According to rSCAN, NbO₅Ta (Pmc2₁) has a theoretical widest gap in the density of states around EF of 2.223 eV and a theoretical energy gap between occupied and unoccupied states of 2.223 eV.

At the HSE06@PBE level, a two-dimensional crystal of Ge₂SSe (Pmc2₁) (3L) (remark: doubtful) shows a conduction band minimum below the vacuum level of 3.23 eV.

At the DFT (PBEsol) level, a Fe dopant on a Co site in CoNiPd₂ (Pmm2) (x_Fe = 12.5%) shows a unit-cell edge length a of 2.639 Å, a lattice parameter b of 3.602 Å, a c lattice constant of 5.348 Å, an average distance from the impurity site to the 12 nearest atoms of 2.601 Å and a volume change per atom of 0.239 %.

At the RPBE level, Mg2SSe (C2/m) (under -2.4% of biaxial strain in the (11-20) plane ({110} on the underlying cubic axes)) shows a theoretical widest gap in the density of states around EF of 1.967 eV and a theoretical energy gap between occupied and unoccupied states of 1.967 eV.

According to r2SCAN meta-GGA, a substitutional Hf atom in fcc scandium (sublattice concentration 1/27) has a substitution energy E_sub of 0.09 eV.

At the rigid-ion Morse (force field) level, the (100) surface of MgZnO2 (Pmn21) (4.9 Å film) shows a γ_surf of 1.28 J m⁻².

When bulk SiO2 (P42/mnm) is measured, the optical gap is 8.75 eV (single crystal, 290 K, optical absorption threshold). According to DFT (PBEsol), the (110) surface of orthorhombic tridymite (SiO2) (C2221) (4.4 Å film) has a theoretical direct gap Eg,dir of 5.424 eV.

At the r2SCAN meta-GGA level, Al₄GaInP₆ (C222) (remark: doubtful: it includes the strain energy of another functional's geometry) shows a formation enthalpy of -0.64 eV per atom.

According to DFT (PBE), Pd3PtSiGe3 (Imm2) has a formation enthalpy of -0.42 eV per atom.

Measurements on MgSiN2 (Pna21) find a band gap of 5.6 eV (wurtzite-type superstructure, orthorhombic, powder, X-ray absorption and emission spectroscopy). At the mBJ level, orthorhombic magnesium silicon nitride (Pna2₁) shows a theoretical widest gap in the density of states around EF of 5.546 eV and a theoretical energy gap between occupied and unoccupied states of 5.546 eV.

At the revPBE level, a (11-20)-oriented surface of AlCo₂Si₂ (P-3m1) (film 7.8 angstroms in thickness) shows a work function of 4.75 eV.

According to revPBE, the (111) surface of L12 Ni3Fe (Pm-3m) (8.2 Å film) (remark: doubtful: it includes the strain energy of another functional's geometry) has a γ_surf of 1.82 J m⁻².

At the PBE+D3(BJ) level, HfSe₆SnZr (P312) shows a formation enthalpy of -0.95 eV per atom.

According to DFT (PBE), Ir₂NiPtSi₄ (Pm) has a unit-cell edge length a of 5.413 Å, a lattice parameter b of 3.500 Å and a c lattice constant of 6.009 Å.

Measurements on ZnGeN2 (Pna21) find a band gap of 3.4 eV (vapor-liquid-solid grown, photoluminescence). At the HSE06@PBE level, ZnGeN2 (P21/c) shows a theoretical energy band gap of 2.76 eV.

According to PBE+D3(BJ), a neutral vacant S site (site 5 of 6) in S₆Se₄W₅ (Cm) (calculated in a cell of 30 atoms) has an average nearest-neighbor outward relaxation at the defect site of -0.036 Å and a greatest distance moved by any host atom of 0.100 Å.